Relaxed structures from a DFT study of interstitial K in SiC (F-43m)

They can include metastable forms and reference structures, such as a clean host or a free molecule. Learned potentials proposed many of the starting structures, and made any amorphous part.

A periodic cell (C36KSi36, charge +1, atomic moments summing to 1.2 μB), relaxed in r2SCAN with forces of up to 0.40 eV/Å left:
73
Lattice="0 -4.3567 8.7134 8.7134 0 4.3567 -4.3567 8.7134 0" pbc="T T T"
C 1.071 1.065 1.1
C -1.111 3.239 1.068
Si 2.166 -0.018 2.186
Si -0.054 2.143 2.157
Si -2.2 4.3 2.162
Si 2.143 4.339 2.205
Si -0.009 6.502 2.181
C -1.143 0.937 3.134
C 1.092 -1.112 3.276
C 3.24 1.068 3.275
C 1.016 3.251 3.291
C -1.096 5.388 3.301
C 3.27 5.426 3.251
C 1.087 7.591 3.259
Si -0.038 -0.038 4.338
Si 4.325 -0.044 4.328
Si 2.125 2.163 4.332
Si 6.526 2.152 4.332
Si 4.351 4.35 4.343
Si 2.237 6.546 4.32
Si 0.16 4.51 4.418
Si -2.185 6.503 4.363
K -1.667 2.675 4.797
C 3.25 -1.117 5.448
C 5.419 1.04 5.39
C 1.037 1.099 5.44
C 3.191 3.273 5.385
C 5.455 5.422 5.442
C 3.333 7.566 5.378
C -3.23 5.384 5.459
C 1.207 5.565 5.486
C -0.53 3.798 6.008
Si 6.547 -0.147 6.391
Si 4.213 2.146 6.404
Si -0.003 -2.219 6.536
Si 2.126 -0.042 6.52
Si 4.386 6.508 6.536
Si 4.363 -2.163 6.561
Si 2.214 4.385 6.568
Si 0.163 2.212 6.706
Si -2.115 4.492 6.707
C 5.307 3.188 7.492
C 1.067 -1.125 7.631
C 5.451 -1.116 7.636
C 3.202 1.04 7.614
C -1.085 1.102 7.599
C -3.216 3.247 7.603
C 3.309 5.442 7.646
C 1.21 3.301 7.757
C -1.056 5.548 7.763
Si 5.786 1.39 7.971
Si 6.545 -2.208 8.729
Si 4.216 -0.143 8.738
Si -0.016 -0.023 8.703
Si -2.165 2.164 8.719
Si -4.33 4.339 8.695
Si 4.36 4.303 8.713
Si 2.137 -2.17 8.78
Si 2.217 2.154 8.781
Si 0.031 4.374 8.783
C 7.628 -1.122 9.806
C 5.333 0.947 9.761
C 1.076 1.057 9.808
C 3.297 3.241 9.838
C -1.088 3.251 9.818
C 5.461 -3.263 9.851
C 3.193 -1.141 9.874
Si 4.346 -2.2 10.928
Si 6.528 -0.031 10.868
Si 4.373 2.144 10.876
Si 2.185 4.336 10.906
C 7.631 -3.302 11.985
C 5.441 -1.099 11.984

A periodic cell (C36KSi36, charge -1), relaxed in r2SCAN with forces of up to 0.31 eV/Å left:
73
Lattice="0 -4.3567 8.7134 8.7134 0 4.3567 -4.3567 8.7134 0" pbc="T T T"
C 1.071 1.074 1.1
C -1.112 3.238 1.068
Si 2.162 -0.018 2.182
Si -0.052 2.143 2.17
Si -2.204 4.307 2.168
Si 2.143 4.34 2.221
Si -0.009 6.495 2.186
C -1.128 0.934 3.133
C 1.087 7.594 3.247
C 1.091 -1.119 3.272
C 3.232 1.066 3.27
C 1.019 3.253 3.298
C -1.092 5.385 3.299
C 3.273 5.434 3.254
Si -0.035 -0.032 4.331
Si 4.323 -0.043 4.317
Si 6.52 2.144 4.327
Si 2.118 2.16 4.335
Si 4.345 4.349 4.346
Si 2.246 6.563 4.312
Si -2.185 6.494 4.357
Si 0.146 4.495 4.463
K -1.705 2.632 4.807
C 3.249 -1.119 5.448
C 5.414 1.036 5.363
C 1.033 1.096 5.441
C 3.188 3.266 5.393
C 5.454 5.424 5.433
C 3.337 7.583 5.377
C -3.223 5.383 5.461
C 1.223 5.592 5.461
C -0.512 3.799 6.007
Si 6.524 -0.135 6.405
Si 4.221 2.124 6.423
Si 0.007 -2.227 6.535
Si 2.115 -0.035 6.521
Si 4.379 6.503 6.533
Si 2.174 4.386 6.568
Si 0.009 6.518 6.559
Si 0.157 2.254 6.696
Si -2.052 4.486 6.693
C 5.306 3.21 7.487
C 1.06 -1.122 7.632
C 5.449 -1.146 7.63
C 3.174 1.032 7.613
C -1.082 1.103 7.596
C -3.202 3.257 7.602
C 3.3 5.437 7.642
C 1.227 3.284 7.788
C -1.073 5.574 7.781
Si 5.795 1.403 7.974
Si 6.537 -2.216 8.719
Si 4.231 -0.133 8.711
Si -0.018 -0.016 8.698
Si -2.166 2.163 8.709
Si -4.317 4.344 8.689
Si 4.367 4.31 8.705
Si 2.133 -2.153 8.79
Si 2.224 2.141 8.793
Si 0.03 4.379 8.757
C 7.628 -1.125 9.805
C 5.328 0.935 9.777
C 1.076 1.048 9.818
C 3.311 3.239 9.844
C -1.086 3.251 9.814
C 5.459 -3.266 9.851
C 3.197 -1.126 9.877
Si 4.344 -2.2 10.927
Si 6.523 -0.027 10.873
Si 4.389 2.14 10.885
Si 2.185 4.338 10.902
C 7.634 -3.303 11.981
C 5.439 -1.103 11.987

A periodic cell (C36KSi36, atomic moments summing to 0.7 μB), relaxed in r2SCAN with forces of up to 0.38 eV/Å left:
73
Lattice="0 -4.3567 8.7134 8.7134 0 4.3567 -4.3567 8.7134 0" pbc="T T T"
C 1.072 1.066 1.099
C -1.113 3.237 1.068
Si 2.164 -0.016 2.187
Si -0.053 2.14 2.164
Si -2.206 4.303 2.165
Si 2.146 4.341 2.208
Si -0.009 6.495 2.184
C -1.135 0.945 3.143
C 1.093 -1.115 3.274
C 3.235 1.07 3.272
C 1.021 3.251 3.292
C -1.096 5.385 3.301
C 3.271 5.427 3.254
C 1.085 7.585 3.255
Si -0.038 -0.034 4.33
Si 4.327 -0.04 4.317
Si 6.52 2.145 4.326
Si 2.126 2.16 4.334
Si 4.352 4.35 4.344
Si 2.236 6.548 4.32
Si 0.165 4.514 4.414
Si -2.184 6.499 4.361
K -1.673 2.68 4.807
C 3.251 -1.116 5.447
C 5.416 1.038 5.365
C 1.034 1.096 5.437
C 3.197 3.268 5.393
C 5.455 5.426 5.437
C 3.327 7.575 5.385
C -3.227 5.383 5.46
C 1.21 5.563 5.483
C -0.525 3.799 6.01
Si 6.527 -0.132 6.405
Si 4.224 2.123 6.419
Si -0.001 -2.225 6.537
Si 2.118 -0.036 6.523
Si 4.383 6.506 6.538
Si 4.367 -2.173 6.563
Si 2.214 4.388 6.572
Si 0.172 2.207 6.711
Si -2.114 4.5 6.712
C 5.313 3.202 7.497
C 1.066 -1.129 7.63
C 5.451 -1.141 7.634
C 3.174 1.038 7.611
C -1.081 1.098 7.597
C -3.215 3.25 7.604
C 3.309 5.441 7.649
C 1.208 3.305 7.76
C -1.058 5.55 7.764
Si 5.786 1.395 7.968
Si 6.538 -2.216 8.723
Si 4.231 -0.127 8.714
Si -0.015 -0.024 8.701
Si -2.165 2.16 8.713
Si -4.331 4.342 8.695
Si 4.363 4.307 8.708
Si 2.139 -2.166 8.78
Si 2.212 2.147 8.777
Si 0.032 4.381 8.781
C 7.628 -1.124 9.804
C 5.341 0.953 9.77
C 1.073 1.053 9.81
C -1.087 3.25 9.816
C 3.298 3.239 9.836
C 5.462 -3.267 9.857
C 3.202 -1.132 9.867
Si 4.348 -2.199 10.928
Si 6.523 -0.028 10.868
Si 4.377 2.139 10.88
Si 2.184 4.335 10.909
C 7.632 -3.303 11.982
C 5.441 -1.099 11.985

A periodic cell (C36KSi36, charge +1, atomic moments summing to 1.2 μB), relaxed in r2SCAN with forces of up to 0.38 eV/Å left:
73
Lattice="0 -4.3567 8.7134 8.7134 0 4.3567 -4.3567 8.7134 0" pbc="T T T"
C 1.137 1.062 1.108
C -0.95 3.22 1.224
Si 2.206 -0.018 2.205
Si -2.156 4.348 2.18
Si -0.017 6.545 2.181
Si 0.142 2.173 2.312
C 3.136 5.592 3.216
C 1.096 -1.101 3.287
C -1.068 1.073 3.324
C 3.289 1.131 3.285
C 1.153 3.305 3.33
C -1.087 5.449 3.272
C 1.045 7.655 3.28
K 6.088 2.715 3.855
Si -2.176 2.248 4.306
Si 4.184 4.54 4.299
Si 0.013 -0.02 4.399
Si 4.37 0.012 4.386
Si 2.209 2.199 4.388
Si 0.008 4.378 4.374
Si -2.172 6.528 4.373
Si 2.109 6.59 4.37
Si 7.273 1.436 5.108
C 1.097 1.099 5.446
C -1.083 3.273 5.435
C 3.307 3.295 5.428
C 5.45 5.415 5.411
C 3.263 -1.082 5.456
C -3.275 5.441 5.45
C 1.077 5.465 5.463
C 3.276 7.577 5.476
C 5.49 0.98 5.58
Si 2.167 0.009 6.526
Si -0.007 2.172 6.529
Si 4.386 2.197 6.543
Si -2.173 4.345 6.524
Si 2.178 4.372 6.54
Si -0.007 -2.201 6.553
Si 4.335 -2.184 6.552
Si 4.372 6.501 6.559
Si 6.534 -0.123 6.682
C 1.057 -1.093 7.589
C -1.12 1.042 7.608
C 3.238 1.126 7.587
C -3.218 3.199 7.594
C 1.069 3.281 7.616
C 5.448 3.312 7.6
C -1.11 5.436 7.624
C 3.253 5.45 7.643
C 5.405 -1.14 7.696
Si 2.12 -2.184 8.654
Si 0.006 -0.03 8.71
Si 4.297 0.04 8.669
Si -2.162 2.143 8.705
Si 2.155 2.201 8.7
Si -4.233 4.215 8.722
Si -0.017 4.357 8.724
Si 4.347 4.374 8.712
Si 6.511 -2.202 8.753
C 3.119 -1.035 9.682
C 5.384 1.22 9.659
C 7.574 -1.1 9.837
C 1.047 1.116 9.777
C -1.099 3.255 9.8
C 3.228 3.311 9.783
C 5.416 -3.243 9.854
Si 4.169 -2.117 10.736
Si 6.464 0.176 10.707
Si 4.314 2.231 10.844
Si 2.127 0.055 10.862
Si 2.162 4.356 10.932
C 4.873 -0.531 11.425
C 7.742 -3.403 12.035

A periodic cell (C36KSi36, atomic moments summing to 0.7 μB), relaxed in r2SCAN with forces of up to 0.34 eV/Å left:
73
Lattice="0 -4.3567 8.7134 8.7134 0 4.3567 -4.3567 8.7134 0" pbc="T T T"
Si -3.615 7.979 0.732
C -1.07 3.242 1.037
C 1.224 1.055 1.196
Si 0.035 2.175 2.159
Si -2.156 4.315 2.182
Si 0.047 6.527 2.187
Si 2.312 -0.029 2.282
C -1.075 1.135 3.229
C 1.12 -1.107 3.34
C 3.331 1.124 3.307
C 1.099 3.274 3.259
C -1.073 5.438 3.27
C 3.233 5.48 3.267
C 1.123 7.674 3.273
Si 0.016 0.067 4.3
Si -2.178 2.2 4.343
Si 6.364 2.381 4.292
Si 4.395 0.022 4.372
Si 2.195 2.204 4.356
Si 0.014 4.35 4.358
Si 4.3 4.41 4.36
Si -2.158 6.523 4.394
Si 2.196 6.553 4.378
C 3.29 -1.075 5.435
C 1.102 1.104 5.423
C 5.49 1.124 5.414
C -1.087 3.267 5.436
C 3.261 3.288 5.447
C 1.091 5.452 5.442
C -3.31 5.44 5.469
C 5.466 5.374 5.463
C 3.309 7.517 5.561
Si -0.064 -1.995 6.334
Si 4.354 -2.166 6.511
Si 2.179 -0.002 6.509
Si 6.572 0.018 6.522
Si 0.011 2.175 6.512
Si 4.368 2.204 6.524
Si -2.186 4.331 6.537
Si 2.168 4.356 6.535
Si 4.391 6.432 6.653
C 1.068 -1.13 7.586
C 5.425 -1.049 7.572
C -1.043 1.036 7.588
C 3.257 1.108 7.602
C 1.079 3.263 7.606
C 5.442 3.274 7.636
C -1.117 5.444 7.575
C -3.152 3.144 7.653
C 3.246 5.406 7.673
Si -0.046 4.351 8.642
Si 2.184 -2.201 8.699
Si 6.489 -2.132 8.651
Si 0.026 -0.028 8.686
Si 4.344 0.024 8.687
Si -2.063 2.062 8.736
Si 2.169 2.186 8.711
Si 4.343 4.339 8.74
C 7.565 -0.952 9.648
C 5.307 -3.203 9.66
C 3.234 -1.056 9.758
C 1.091 1.076 9.784
C 5.415 1.135 9.766
C -1 3.244 9.812
C 3.241 3.298 9.838
Si 1.99 4.425 10.712
Si 4.308 -2.119 10.842
Si 6.497 0.058 10.834
Si 2.169 0.009 10.878
Si 4.352 2.186 10.913
C 7.054 -2.696 11.412
C 5.317 -0.941 11.909
K 8.234 -3.835 12.552

A periodic cell (C36KSi36, charge -1), relaxed in r2SCAN with forces of up to 0.41 eV/Å left:
73
Lattice="0 -4.3567 8.7134 8.7134 0 4.3567 -4.3567 8.7134 0" pbc="T T T"
Si -3.619 7.987 0.725
C -1.072 3.243 1.033
C 1.236 1.065 1.206
Si 0.034 2.181 2.149
Si -2.155 4.312 2.177
Si 0.05 6.532 2.189
Si 2.316 -0.025 2.28
C -1.075 1.144 3.22
C 1.124 -1.101 3.339
C 3.337 1.127 3.306
C 1.099 3.276 3.26
C -1.074 5.439 3.271
C 3.223 5.489 3.269
C 1.123 7.679 3.272
Si 6.382 2.361 4.239
Si 0.018 0.077 4.291
Si -2.18 2.195 4.344
Si 4.398 0.025 4.373
Si 2.2 2.206 4.355
Si 0.015 4.351 4.36
Si 4.292 4.422 4.365
Si -2.164 6.523 4.398
Si 2.19 6.564 4.379
C 3.289 -1.076 5.436
C 1.107 1.107 5.419
C 5.492 1.125 5.412
C -1.085 3.264 5.433
C 1.09 5.453 5.443
C 3.258 3.292 5.451
C -3.315 5.44 5.466
C 5.463 5.38 5.47
C 3.303 7.512 5.573
Si -0.112 -2.012 6.351
Si 4.354 -2.166 6.514
Si 2.174 -0.006 6.511
Si 6.569 0.018 6.52
Si 0.01 2.169 6.509
Si 4.372 2.202 6.519
Si -2.195 4.328 6.528
Si 2.165 4.358 6.539
Si 4.388 6.438 6.659
C 1.065 -1.131 7.585
C 5.425 -1.053 7.577
C -1.04 1.028 7.586
C 3.256 1.109 7.601
C -3.138 3.124 7.645
C 1.075 3.258 7.604
C 5.442 3.273 7.634
C -1.127 5.44 7.567
C 3.244 5.406 7.679
Si -0.057 4.346 8.635
Si 2.182 -2.197 8.697
Si 6.488 -2.132 8.678
Si 0.029 -0.033 8.688
Si 4.345 0.021 8.689
Si -2.062 2.053 8.735
Si 2.17 2.191 8.716
Si 4.342 4.337 8.743
C 5.286 -3.22 9.642
C 7.579 -0.934 9.633
C 3.241 -1.062 9.762
C 1.093 1.078 9.786
C 5.416 1.129 9.768
C -1.004 3.237 9.809
C 3.242 3.299 9.84
Si 2.008 4.472 10.728
Si 4.337 -2.118 10.843
Si 6.497 0.035 10.834
Si 2.173 0.008 10.877
Si 4.351 2.187 10.91
C 7.059 -2.701 11.41
C 5.304 -0.919 11.929
K 8.267 -3.872 12.573

A periodic cell (C72KSi72, charge +1, atomic moments summing to 1.2 μB), relaxed in r2SCAN:
145
Lattice="-8.7134 -6.535 6.535 -8.7134 -6.535 -6.535 8.7134 -6.535 6.535" pbc="T T T"
Si -8.708 -6.537 -6.524
Si -6.522 -6.537 -4.363
C -7.61 -7.635 -3.284
C -5.433 -5.454 -3.278
Si -4.36 -10.899 -2.163
Si -13.105 -10.831 -2.213
Si -10.9 -8.716 -2.196
Si -6.53 -8.727 -2.185
Si -8.71 -6.557 -2.202
Si -4.351 -6.542 -2.18
C -14.295 -11.844 -1.137
C -11.987 -9.803 -1.097
C -7.632 -9.815 -1.097
C -3.26 -9.813 -1.084
C -5.426 -7.653 -1.098
C -9.812 -7.632 -1.114
C -3.275 -5.44 -1.092
Si -13.245 -12.897 -0.062
Si -4.356 -13.062 -0.001
Si -10.9 -10.897 -0.014
Si -6.539 -10.899 -0.003
Si -2.172 -10.893 0.007
Si -8.737 -8.724 -0.027
Si -4.351 -8.728 0
Si -0.024 -8.685 0.01
Si -6.513 -6.579 -0.021
Si -2.188 -6.519 0.001
Si -4.367 -4.34 -0.021
Si -2.178 -2.165 -0.012
C -11.982 -12.016 1.05
C -7.657 -7.638 1.042
C -5.466 -5.435 1.048
C -3.283 -3.226 1.045
C -5.452 -14.141 1.083
C -7.63 -11.982 1.089
C -3.264 -11.975 1.095
C 1.089 -11.974 1.097
C -9.811 -9.813 1.079
C -5.447 -9.811 1.086
C -1.096 -9.792 1.099
C -3.275 -7.618 1.088
C 1.08 -7.615 1.099
C -1.09 -5.434 1.086
C 1.102 -3.262 1.083
C -1.085 -1.092 1.091
C -9.664 -14.207 1.225
Si -6.598 -8.727 2.11
Si -4.394 -6.504 2.117
Si -2.182 -4.284 2.106
Si -4.366 -15.228 2.161
Si -10.875 -13.101 2.193
Si -6.519 -13.05 2.184
Si -2.178 -13.071 2.177
Si -13.064 -10.902 2.172
Si -8.721 -10.898 2.175
Si -4.349 -10.887 2.187
Si -0.009 -10.89 2.184
Si -10.886 -8.721 2.179
Si -2.189 -8.702 2.182
Si 2.172 -8.71 2.184
Si -8.709 -6.569 2.182
Si -0.006 -6.528 2.188
Si 2.184 -4.355 2.176
Si 0.009 -2.181 2.171
Si -8.571 -15.247 2.322
C -5.582 -7.58 3.133
C -3.322 -5.308 3.127
C -9.786 -16.348 3.32
C -5.465 -16.297 3.254
C -11.969 -14.168 3.275
C -3.274 -14.157 3.26
C -7.557 -14.118 3.342
C -9.807 -11.981 3.267
C -5.432 -11.97 3.275
C -1.093 -11.98 3.269
C -11.979 -9.809 3.261
C -7.626 -9.81 3.262
C -3.269 -9.765 3.304
C 1.082 -9.803 3.268
C -9.797 -7.64 3.279
C -1.128 -7.616 3.301
C 3.259 -7.626 3.268
C 1.089 -5.446 3.267
C -1.089 -3.267 3.255
C 3.278 -3.272 3.262
Si -4.528 -8.653 4.187
Si -2.247 -6.354 4.174
Si 2.191 -10.899 4.336
Si 4.355 -8.713 4.349
Si -6.59 -6.504 4.325
Si -0.006 -4.367 4.349
Si -8.709 -17.429 4.389
Si -10.887 -15.247 4.379
Si -6.511 -15.228 4.398
Si -4.35 -13.069 4.362
Si -8.709 -13.046 4.376
Si -10.893 -10.891 4.357
Si -6.521 -10.885 4.358
Si -2.164 -10.906 4.389
Si -8.707 -8.723 4.36
Si 0.012 -8.727 4.385
Si 2.178 -6.535 4.356
C -3.836 -7.061 4.882
C 1.154 -12.056 5.406
C -9.8 -9.804 5.447
C -5.409 -9.767 5.443
C 3.261 -9.8 5.425
C -7.62 -7.62 5.443
C 1.095 -7.629 5.45
C -1.126 -5.482 5.436
C 3.261 -5.447 5.447
C -9.796 -18.527 5.461
C -7.656 -16.288 5.459
C -5.425 -14.151 5.473
C -9.811 -14.134 5.452
C -7.61 -11.964 5.455
C -3.258 -11.989 5.457
C -0.958 -9.934 5.493
C 5.441 -7.632 5.452
K -2.637 -8.18 6.026
Si -6.598 -17.358 6.548
Si -4.349 -15.249 6.547
Si -6.53 -13.063 6.547
Si -2.175 -13.094 6.534
Si 0.138 -11.036 6.532
Si -8.705 -10.884 6.536
Si -4.322 -10.901 6.55
Si -6.527 -8.705 6.528
Si 2.195 -8.712 6.531
Si 0.015 -6.564 6.548
Si -1.44 -9.448 7.267
C -5.447 -16.334 7.632
C -3.262 -14.165 7.634
C -5.436 -11.975 7.629
C -1.074 -12.032 7.636
C 1.131 -9.815 7.634
C -5.409 -7.62 7.589
C -3.213 -9.925 7.746
Si -4.362 -13.086 8.721
Si 2.193 -10.895 8.716
Si -4.321 -8.728 8.724
Si -2.171 -11.026 8.85
C 1.06 -11.964 9.785
C -3.283 -12.051 9.871
Si -2.168 -13.106 10.928

A periodic cell (C72KSi72, atomic moments summing to 0.7 μB), relaxed in r2SCAN:
145
Lattice="-8.7134 -6.535 6.535 -8.7134 -6.535 -6.535 8.7134 -6.535 6.535" pbc="T T T"
Si -8.715 -6.535 -6.533
C -9.811 -7.618 -5.447
Si -8.722 -8.696 -4.355
Si -6.527 -6.527 -4.355
C -9.809 -9.796 -3.268
C -5.456 -9.793 -3.256
C -7.625 -7.61 -3.27
C -5.433 -5.44 -3.271
Si -8.724 -10.88 -2.173
Si -4.362 -10.886 -2.17
Si -10.929 -8.684 -2.239
Si -6.543 -8.706 -2.167
Si -4.348 -6.533 -2.179
C -12.119 -9.757 -1.224
C -9.857 -7.485 -1.229
C -5.453 -11.98 -1.088
C -9.807 -11.942 -1.054
C -7.663 -9.792 -1.056
C -3.276 -9.803 -1.086
C -5.446 -7.624 -1.089
C -3.259 -5.45 -1.09
Si -11.066 -10.828 -0.173
Si -8.781 -8.532 -0.18
Si -13.055 -13.063 0.002
Si -8.697 -13.08 0.035
Si -6.528 -10.908 0.032
Si -2.181 -10.89 -0.008
Si -4.358 -8.714 0.003
Si 0.01 -8.746 0.033
Si -6.541 -6.546 -0.006
Si -2.178 -6.543 0.012
Si -4.351 -4.37 -0.005
Si 0.008 -4.359 0.027
Si -2.173 -2.186 -0.002
C -10.372 -9.233 0.523
C -9.793 -14.168 1.103
C -14.146 -14.143 1.099
C -7.502 -12.104 1.125
C -3.272 -11.977 1.066
C 1.091 -11.982 1.091
C -11.944 -11.944 1.083
C -5.441 -9.808 1.097
C -1.094 -9.808 1.095
C -7.661 -7.657 1.077
C -3.273 -7.625 1.089
C 1.095 -7.639 1.108
C -5.455 -5.458 1.083
C -1.085 -5.456 1.098
C -3.249 -3.293 1.08
C 1.081 -3.239 1.098
K -9.205 -10.37 1.675
Si -11.07 -8.534 2.115
Si -13.065 -15.242 2.191
Si -6.414 -13.197 2.2
Si -10.858 -13.076 2.199
Si -2.192 -13.053 2.158
Si -13.06 -10.883 2.172
Si -4.335 -10.894 2.179
Si 0 -10.878 2.166
Si -6.526 -8.741 2.195
Si -2.179 -8.703 2.179
Si 2.182 -8.716 2.191
Si -8.722 -6.541 2.167
Si -4.359 -6.544 2.176
Si 0.007 -6.537 2.186
Si -2.175 -4.369 2.179
Si 2.154 -4.327 2.188
Si -7.978 -11.625 2.909
C -3.285 -14.152 3.227
C -1.105 -11.938 3.224
C -11.944 -9.794 3.233
C -9.809 -7.656 3.229
C -9.803 -16.346 3.278
C -11.974 -14.156 3.273
C -7.607 -14.239 3.282
C -5.376 -11.995 3.279
C -3.272 -9.78 3.262
C 1.093 -9.806 3.271
C -5.45 -7.623 3.266
C -1.084 -7.618 3.275
C 3.265 -7.617 3.276
C -3.269 -5.456 3.265
C 1.082 -5.435 3.278
C -9.762 -12.102 3.39
C -7.495 -9.838 3.396
Si -0.005 -12.996 4.285
Si -2.191 -10.87 4.339
Si -4.419 -4.371 4.288
Si -10.895 -15.261 4.366
Si -6.533 -15.291 4.359
Si -4.334 -13.071 4.36
Si -10.858 -10.911 4.366
Si 2.187 -10.893 4.352
Si -8.694 -8.741 4.367
Si -4.345 -8.695 4.363
Si 0.001 -8.714 4.358
Si 4.37 -8.713 4.352
Si -6.544 -6.544 4.354
Si -2.172 -6.531 4.367
Si 2.168 -6.532 4.365
Si -8.68 -13.19 4.481
Si -6.41 -10.914 4.485
C -5.477 -14.142 5.428
C 1.089 -11.98 5.435
C -3.285 -11.938 5.438
C -1.096 -9.8 5.439
C 3.281 -9.811 5.431
C -7.63 -7.623 5.448
C 1.084 -7.624 5.449
C 5.457 -7.631 5.439
C -5.448 -5.454 5.441
C -7.619 -16.357 5.463
C -9.81 -14.223 5.507
C -7.607 -11.994 5.529
C -9.79 -9.811 5.453
C -5.388 -9.767 5.51
C -3.255 -7.615 5.455
Si -6.53 -17.436 6.541
Si -4.413 -15.215 6.502
Si -2.215 -13.007 6.503
Si -0.008 -10.893 6.518
Si -2.172 -8.711 6.543
Si 2.181 -8.731 6.518
Si 4.365 -6.542 6.521
Si -6.532 -13.07 6.575
Si -4.338 -10.869 6.572
Si -6.531 -8.692 6.55
C -5.442 -16.333 7.624
C -3.406 -14.019 7.577
C -1.096 -11.98 7.618
C -5.475 -11.93 7.641
C -3.25 -9.794 7.649
C 1.078 -9.812 7.597
C 3.323 -7.691 7.594
Si -4.421 -12.999 8.728
Si -2.175 -10.89 8.726
Si 2.153 -10.9 8.687
Si 4.376 -8.754 8.693
Si 0.007 -8.744 8.717
C -3.27 -11.976 9.812
C 1.081 -11.991 9.794
C 3.239 -9.821 9.755
Si -2.175 -13.08 10.888
Si 0.006 -10.896 10.893
C -1.087 -11.987 11.975

A periodic cell (C36KSi36, atomic moments summing to 0.7 μB), relaxed in r2SCAN with forces of up to 0.21 eV/Å left:
73
Lattice="0 -4.3567 8.7134 8.7134 0 4.3567 -4.3567 8.7134 0" pbc="T T T"
C 1.111 1.054 1.077
C -1.083 3.253 1.084
Si 2.216 -0.022 2.143
Si 0.001 2.145 2.136
Si -2.169 4.349 2.155
Si 0.029 6.521 2.167
C 1.157 -1.145 3.188
C -1.103 1.039 3.171
C 1.083 3.238 3.234
C -1.062 5.421 3.247
C 3.261 1.062 3.258
C 3.268 5.415 3.266
C 1.107 7.612 3.267
Si -0.001 -0.139 4.212
Si 4.354 -0.016 4.348
Si 2.139 2.135 4.327
Si 0.002 4.307 4.341
Si -2.136 6.505 4.342
Si 2.187 6.505 4.349
Si 6.536 2.158 4.378
Si 4.336 4.335 4.371
C 1.054 0.932 5.291
C -1.167 3.205 5.337
C 3.288 -1.118 5.437
C 5.424 1.069 5.435
C 5.458 5.42 5.42
C 3.281 7.592 5.42
C 3.212 3.244 5.456
C -3.205 5.439 5.455
C 1.102 5.398 5.456
Si -0.73 1.418 5.783
Si 0.018 -2.216 6.529
Si 2.158 -0.045 6.486
Si 6.517 -0.037 6.483
Si 4.321 2.16 6.502
Si -2.143 4.307 6.525
Si 0.011 6.5 6.525
Si 4.423 6.541 6.483
Si 2.332 4.5 6.566
K 0.623 2.448 7.118
C 1.104 -1.121 7.611
C 5.441 -1.113 7.612
C -1.207 0.928 7.582
C 3.223 1.102 7.606
C -3.218 3.242 7.647
C 5.401 3.266 7.567
C -1.043 5.396 7.627
C 3.393 5.551 7.64
C 1.656 3.816 8.16
Si 6.427 2.118 8.596
Si 2.189 -2.219 8.703
Si 6.554 -2.181 8.721
Si -0.007 -0.042 8.684
Si 4.308 -0.033 8.688
Si -2.152 2.132 8.688
Si -4.334 4.338 8.716
Si 4.411 4.391 8.734
Si 2.397 2.227 8.907
Si 0.068 4.495 8.855
C 3.255 -1.125 9.795
C 7.638 -1.149 9.793
C 5.362 1.041 9.777
C 1.115 1.107 9.76
C -1.024 3.243 9.762
C 5.484 -3.17 9.92
C 3.415 3.32 9.939
Si 4.326 -2.171 10.939
Si 6.42 -0.134 10.872
Si 2.18 -0.019 10.868
Si 4.411 2.151 10.949
Si 2.22 4.387 10.945
C 7.653 -3.263 12.02
C 5.388 -1.139 12.027

A periodic cell (C36KSi36, charge +1, net moment 2 μB), relaxed in HSE06:
73
Lattice="0 -4.3567 8.7134 8.7134 0 4.3567 -4.3567 8.7134 0" pbc="T T T"
C 1.129 1.06 1.113
C -0.947 3.213 1.227
Si 2.207 -0.014 2.206
Si -2.152 4.347 2.177
Si -0.018 6.545 2.181
Si 0.153 2.176 2.326
C 3.133 5.6 3.218
C 1.096 -1.101 3.285
C -1.067 1.071 3.317
C 3.291 1.136 3.286
C 1.164 3.313 3.34
C -1.087 5.449 3.272
C 1.043 7.657 3.282
K 6.072 2.721 3.846
Si -2.17 2.247 4.302
Si 4.178 4.548 4.301
Si 0.01 -0.02 4.398
Si 4.367 0.015 4.389
Si 2.213 2.198 4.395
Si 0.01 4.381 4.376
Si -2.173 6.528 4.372
Si 2.109 6.596 4.376
Si 7.267 1.442 5.1
C 1.094 1.097 5.446
C -1.08 3.272 5.435
C 3.312 3.295 5.432
C -3.276 5.442 5.45
C 5.455 5.415 5.406
C 3.263 -1.082 5.455
C 1.08 5.466 5.466
C 3.28 7.584 5.479
C 5.497 0.974 5.582
Si 2.164 0.007 6.524
Si -0.007 2.171 6.53
Si 4.39 2.193 6.543
Si -2.172 4.346 6.52
Si 2.18 4.371 6.541
Si -0.013 -2.205 6.551
Si 4.331 -2.187 6.552
Si 4.374 6.5 6.555
Si 6.532 -0.133 6.693
C 1.054 -1.097 7.588
C -1.118 1.035 7.604
C 3.236 1.125 7.584
C -3.21 3.191 7.586
C 1.069 3.281 7.618
C 5.45 3.313 7.598
C -1.111 5.433 7.626
C 3.256 5.451 7.641
C 5.398 -1.149 7.705
Si 2.114 -2.191 8.654
Si 0.005 -0.034 8.712
Si 4.293 0.039 8.669
Si -2.152 2.141 8.701
Si 2.155 2.2 8.7
Si -4.221 4.205 8.721
Si -0.014 4.36 8.727
Si 4.348 4.375 8.71
Si 6.512 -2.208 8.756
C 3.111 -1.035 9.678
C 5.382 1.224 9.652
C 7.571 -1.099 9.838
C 1.044 1.117 9.775
C -1.099 3.258 9.801
C 3.227 3.313 9.782
C 5.416 -3.244 9.861
Si 4.164 -2.114 10.731
Si 6.461 0.18 10.701
Si 4.313 2.23 10.84
Si 2.127 0.06 10.862
Si 2.165 4.355 10.935
C 4.859 -0.514 11.412
C 7.746 -3.408 12.042
